Simulation summary

crystal, space group, case, theory, remark, result, experiment
In2S3 (diindium trisulfide), C2/m, -, DFT (r2SCAN), -, volume 23.9 Å3/atom, In2S3 (R-3c): volume 21.83 Å³/atom (diffraction)
ThV2O7, P63/mmc, -, DFT-PBE, -, net magnetic moment μ 0.00 μ_B/atom, -
LiOH (anhydrous lithium hydroxide), P1, -, DFT (r2SCAN), -, formation energy per atom -1.61 eV per atom, LiOH (P4/nmm): formation enthalpy -484.93 kJ/mol (298.15 K)
Na3CuZn2As3, P-62m, -, r2SCAN+rVV10, -, volume 21.2 Å3/atom, -
LuPt2BeSi, P4/nmm, -, DFT (r2SCAN), -, crystal density 12.72 g/cc; decomposition energy (negative if stable) 110 meV atom⁻¹; E_coh per atom 5.82 eV per atom; density of states at the Fermi energy 0.71 per eV per atom, -
Ti3Tc3Ge2Si, P-62m, -, DFT (r2SCAN), -, net magnetic moment μ 0.00 μ_B/atom, -
Li2MoO4 (lithium orthomolybdate), Pc, nonmagnetic calculation, DFT (r2SCAN), -, bulk elastic modulus 33 GPa, -
Cs2NaUCl6, Fm-3m, -, r2SCAN+rVV10, the magnetic order is undecided, maximum magnetic moment on an individual atom 2.68 Bohr magnetons; saturation magnetization 0.11 T; energy gain of the FM state over the most stable alternative spin configuration 0.0 meV per magnetic atom, -
Li2BaCaI6, Amm2, -, DFT (r2SCAN), -, volume 34.9 Å3/atom, -
TiNF (titanium nitride fluoride), Pmmn, -, r2SCAN+D3, -, formation energy per atom -2.48 eV per atom, -
Y12Ni5Al2, Imm2, -, DFT (r2SCAN), -, crystal density 5.01 g/cc; decomposition energy (negative if stable) 32 meV atom⁻¹; E_coh per atom 4.49 eV per atom, -
Ba2CuOsO6, I4/mmm, -, DFT (r2SCAN), -, crystal density 7.78 g/cc; decomposition energy (negative if stable) 9 meV atom⁻¹; E_coh per atom 5.26 eV per atom; density of states at the Fermi energy 0.60 per eV per atom, -
Cs3NiO2(O2)2, C2/c, -, r2SCAN+U, -, formation energy per atom -1.09 eV per atom, -
CdMn4O5, R-3m, start: r²SCAN, G0W0 from r2SCAN, -, r2SCAN+G0W0 band gap 1.49 eV; minimum spin-conserving direct band gap (r2SCAN+G0W0) 1.49 eV; exchange splitting of the conduction band minimum from G0W0 on top of r2SCAN 0.00 eV; spin splitting ΔE_VBM (G₀W₀/r²SCAN) 0.00 eV, -
ScReSi, P-62m, -, DFT (r2SCAN), -, bulk elastic modulus 185 GPa, -
NaLiBe2N2, C2221, -, r2SCAN+rVV10, -, modulus of elasticity in shear 39 GPa; Young's modulus E 98 GPa, -